Simulation summary

PbSb2O6-type SrSb2O6 (P-31m) / evGW0 / theoretical energy band gap: 6.06 eV; vs measured: band gap 5.0 eV (powder, optical)
Sr2Ga2O5 (Pbam) / r²SCAN / theoretical energy band gap: 1.96 eV
KZnAs (P-6m2) / HSE06 / theoretical energy band gap: 1.06 eV
Ca4PtO6 (R-3c) / HSE06 / theoretical energy band gap: 4.20 eV
TiSnO4 (I4_1md) / DD-RSH-CAM with spin-orbit coupling / theoretical energy band gap: 4.55 eV
SrCa3La2Sb2O12 (P1) / r2SCANh / theoretical energy band gap: 5.66 eV
CuAlSnSe4 (I-4) / HSE06 / theoretical energy band gap: 1.59 eV; vs measured: CuAlSnSe4 (tetragonal): band gap 1.9 eV
Lu2(CN2)3 (R-3c) / DD-RSH-CAM with spin-orbit coupling / theoretical energy band gap: 6.89 eV